AlB2-type TiB2 (uniaxial strain ε = -2.25% along [11-20]) was studied in WC, where its density of states within about 0.2 eV of the Fermi level equals 0.134 states/eV per atom.

CsRbSn2O3 (R-3m) (-2.4% equibiaxial strain in (10-10)) was studied in PBEsol (remark: without LO-TO splitting), where its highest zone-center phonon equals 684 cm-1.

Mg2Hg2S3Se (R3m) was studied in PBEsol (remark: without LO-TO splitting), where its highest zone-center phonon equals 353 cm-1.

Ti2HfMo2 (R-3m) was studied in MACE-MPA-0 (machine-learned potential), where its volume equals 17.2 Å³/atom.

Within PBEsol, Ca4AsSe2Cl (I4/mmm) (remark: doubtful) is found to have a mean electronic relative permittivity of 6.279 and a long-wavelength refractive index (mean over directions) of 2.506.

Ba4O3F (Pm-3m) was studied in r2SCAN-L, where its density of states within about 0.2 eV of the Fermi level equals 0.239 states/eV per atom.

211 MAX phase V2AlC (-0.5% equibiaxial strain in (10-10)) was studied in r2SCAN+D3(BJ)-ATM, where its density of states within about 0.2 eV of the Fermi level equals 0.529 states/eV per atom, its energy relative to the unstrained cell equals 0.720 meV/atom and its mean in-plane stress, positive in tension equals -2.089 GPa.

Within PBEsol, MgInNO (Pmc2_1) is found to have a volume of 13.9 Å³/atom.

Within MN12-SX, ZrRuAl2 (F-43m) is found to have a calculated band gap of 0.68 eV.

Si2GeO6 (Cm) was studied in r2SCAN, where its calculated band gap equals 5.11 eV.

ordered In0.25Al0.75P (Pm) was studied in PBEsol, where its volume equals 21.6 Å³/atom.

ordered BBr0.5I2.5 (Pm) (under 2 GPa) was studied in HSE06+D3, where its lowest optical phonon at the zone centre (negative if imaginary) equals 33.44 cm⁻¹.

Within PET-OMat-S (machine-learned potential), GaAl2As2Sb (I-4m2) (uniaxial strain ε = +0.75% along [100]) is found to have an energy relative to the unstrained cell of 0.412 meV/atom and a uniaxial stress, positive in tension of 0.665 GPa.

Within WC, ZnTe (P6422) (remark: without LO-TO splitting) is found to have a highest zone-center phonon of 202 cm-1. In the lab, ZnTe (zinc blende, F-43m) shows a highest zone-centre phonon of 177 cm⁻¹ (single crystal, 300 K, off-resonance Raman).

GaBNAs (Pmc21) was studied in PET-OMat-S (machine-learned potential), where its formation energy equals -0.17 eV/atom.

Within vdW-DF-cx, NaAlBiH (P6_3mc) is found to have a formation energy of -0.17 eV/atom.

Within PBEsol, BaCuGe3 (I4mm) is found to have a lowest optical phonon at the zone centre (negative if imaginary) of 100.2 cm⁻¹.

Within HSE06, Pt2Ge3SeTe4 (Imm2) is found to have a formation energy of -0.09 eV/atom.

Within r2SCAN, Hf4Pt4Zn3Hg (P-1) is found to have a mean distance from Hg to its 12 nearest neighbours of 2.959 Å.

PbSiS2Se2 (C2) (lattice parameters set to GeSiS2Se2 values) was studied in HSE06, where its calculated smallest direct gap equals 1.142 eV.

EuGe2-type BaSi2 (-1.5% equibiaxial strain in (11-20)) was studied in PBEsol+SOC (remark: doubtful), where its mean Fermi velocity equals 5.602 10⁵ m/s.

Within LDA, Nb2Ag (P4/nmm) is found to have a density of states within about 0.2 eV of the Fermi level of 0.834 states/eV per atom.

Ga3B2NAs4 (R3m) was studied in PET-MAD-S 1.6 (machine-learned potential), where its elastic constant C44 equals 65.60 GPa, its Poisson's ratio (Hill average) equals 0.225, its Vickers hardness (empirical estimate) equals 10.43 GPa, its longitudinal speed of sound in a polycrystal equals 5.974 km/s, its transverse speed of sound in a polycrystal equals 3.558 km/s and its elastic Debye temperature equals 460.0 K.

Within PET-MAD-S 1.6 (machine-learned potential), Cs2KAt3 (P-3m1) (remark: doubtful: it relaxed to a cell whose proportions differ from the given one's by over 8%) is found to have an elastic constant C44 of 6.71 GPa, a Poisson's ratio (Hill average) of 0.339, a longitudinal speed of sound in a polycrystal of 1.631 km/s, a transverse speed of sound in a polycrystal of 0.805 km/s and an elastic Debye temperature of 69.22 K.

CdIn2GeSbAs3 (Cm) (+1.5% strain along [010], no Poisson relaxation) was studied in B3LYP+SOC (remark: doubtful), where its calculated band gap equals 0.36 eV.

Within HSE06+D3(BJ), Cr3S2 (I4/mmm) (remark: without LO-TO splitting) is found to have a highest zone-center phonon of 454 cm-1.

Within HLE17, TiVS2Te2 (P-6m2) is found to have a magnetic moment of 0.17 μB/atom.

Rb2ZrBr6 (I4/m) was studied in PBEsol, where its calculated band gap equals 2.71 eV.

Within MS-B86bl, NiAs-type SnCu (P63/mmc) (+2% biaxial strain in the (0001) plane) is found to have a volume of 19.0 Å³/atom. Experimentally, unstrained SnCu (P63/mmc) has a volume of 19.33 Å³/atom (diffraction).

Cd2HgSe3 (P3m1) was studied in Stillinger-Weber (force field), where its volume equals 27.8 Å³/atom.

MgTi4SnC2 (P-6m2) was studied in PET-OMat-S (machine-learned potential), where its volume equals 15.3 Å³/atom.

Within r2SCAN, Ni2AuSn (Fm-3m) is found to have an elastic constant C44 of 70.79 GPa and a Poisson's ratio (Hill average) of 0.419.